Simulation summary

| formula | space group | case | theory | result | experiment |
|---|---|---|---|---|---|
| ZnSiN2 | R3m, #160 | +6.75% shear strain between [1-100] and [0001] | LDA (VWN) | theoretical lowest direct bandgap 0.835 eV | - |
| MgHgSn2As3P | P1 | +0.75% biaxial strain in the (001) plane | PBEsol0+SOC | theoretical lowest direct bandgap 1.229 eV; ΔE vs. the undeformed cell 0.749 meV per atom; average in-plane normal stress (+ tensile, − compressive) 0.594 GPa | - |
| Pd3PtAg2S6 | P-3m1, #164 | at 8 GPa | TASK | theoretical lowest direct bandgap 0.753 eV | - |
| InAl5As3P3 | P3m1, #156 | - | HSE06 | theoretical lowest direct bandgap 2.010 eV | - |
| CuGaS2 | Cc | - | TPSSh | theoretical lowest direct bandgap 1.745 eV | CuGaS2 (chalcopyrite, I-42d): band gap 2.38 eV (298 K) |
| anatase TiO2 | I41/amd, #141 | +1.6% biaxial strain in the (001) plane | PBEsol | theoretical lowest direct bandgap 2.329 eV | unstrained TiO2 (anatase, I41/amd): smallest direct gap 3.5 eV |
| Lu2SiO5 | I41/amd, #141 | on the lattice of Sc2SiO5 | HSE06 | theoretical lowest direct bandgap 4.842 eV | unstrained Lu2SiO5 (C2/c): optical gap 6.6 eV (8 K) |
| RbAgH2Cl4 | I222 | on the lattice of RbAgH2Br4 | MN12-SX | theoretical lowest direct bandgap 4.235 eV | - |
| BeZn3Te4 | I-42m | +2% biaxial strain in the (001) plane, other dimensions held | HSE06 | theoretical lowest direct bandgap 2.486 eV | - |
| Ge3Si | R3m, #160 | +2% biaxial strain in the (0001) plane | evGW0@r2SCAN | theoretical lowest direct bandgap 0.649 eV | - |
| Be2SSe | P-4m2, #115 | +1.6% uniaxial strain along [110] | TASK | theoretical lowest direct bandgap 3.948 eV | - |
| rutile SnO2 | - | -1% biaxial strain in the (110) plane | RS-DDH | theoretical lowest direct bandgap 3.491 eV | unstrained SnO2 (rutile, P42/mnm): band gap 3.7 eV |
| CdZnS2 | R3m, #160 | -2.4% uniaxial strain along [0001] | r2SCAN+rVV10 | theoretical lowest direct bandgap 1.846 eV | - |
| Rb2HfCl2I4 | C2/m, #12 | - | DD-r2SCANH | theoretical lowest direct bandgap 4.490 eV | - |
| ScAlN2 | C2/m, #12 | - | MS1 | theoretical lowest direct bandgap 2.768 eV | - |
| ScAl2N3 | Immm, #71 | - | TM | theoretical lowest direct bandgap 2.316 eV | - |
| Cd2OTe | I-42d | +1.5% biaxial strain in the (001) plane | HSE06 | theoretical lowest direct bandgap 0.592 eV; ΔE vs. the undeformed cell 1.282 meV per atom; average in-plane normal stress (+ tensile, − compressive) 0.562 GPa | - |
| Y2CBr2 | R-3m, #166 | +2.4% shear strain between [11-20] and [0001] | DD-RSH-CAM | theoretical lowest direct bandgap 1.935 eV | - |
| chalcopyrite MgGeP2 | - | +0.8% uniaxial strain along [001] | LDA | theoretical lowest direct bandgap 1.314 eV | unstrained MgGeP2 (sphalerite, F-43m): band gap 2.0 eV |
| MgZn3S2Se2 | R3m, #160 | +1% uniaxial strain along [0001], other dimensions held | HSE06 | theoretical lowest direct bandgap 2.578 eV | - |
| Al4AsBi3 | Pmm2 | on the lattice of Al4AsSb3 | HSE06 | theoretical lowest direct bandgap 0.766 eV | - |
| vacancy-ordered double perovskite Cs2SnBr6 | Fm-3m, #225 | - | HSE06 | theoretical lowest direct bandgap 2.731 eV | - |
| CdBe7S5Se3 | P3m1, #156 | +0.5% biaxial strain in the (0001) plane | HSE06 | theoretical lowest direct bandgap 3.052 eV | - |
| In2AlN3 | P3m1, #156 | -2% biaxial strain in the (0001) plane | PBEsol | theoretical lowest direct bandgap 0.251 eV | - |
| NaAg2GaCl6 | R3, #146 | - | PBEsol | theoretical lowest direct bandgap 1.835 eV | - |
| ScNaTe2 | P-421m | on the lattice of ScAgTe2 | evGW@r2SCAN | theoretical lowest direct bandgap 2.008 eV | - |
| In2Al2PAs3 | P-4m2, #115 | - | vdW-DF3-opt2 | theoretical lowest direct bandgap 0.777 eV | - |
| SrGeF6 | Fm-3m | - | TM | theoretical lowest direct bandgap 6.279 eV | - |
| Sn3TeSe5 | R3, #146 | +0.75% biaxial strain in the (0001) plane | DD-r2SCANH | theoretical lowest direct bandgap 1.178 eV | - |
| BaB2GeO6 | R-3, #148 | - | HSE06 | theoretical lowest direct bandgap 6.383 eV | - |
| Mg3Zn2STe4 | Cm, #8 | on the lattice of Cd3Zn2STe4 | B1WC | theoretical lowest direct bandgap 2.434 eV | - |
| Sc2O2Se | P-3m1, #164 | -1% uniaxial strain along [0001] | HSE06 | theoretical lowest direct bandgap 3.006 eV; ΔE vs. the undeformed cell 0.949 meV per atom; applied uniaxial stress (σ > 0 for tension) -1.994 GPa | - |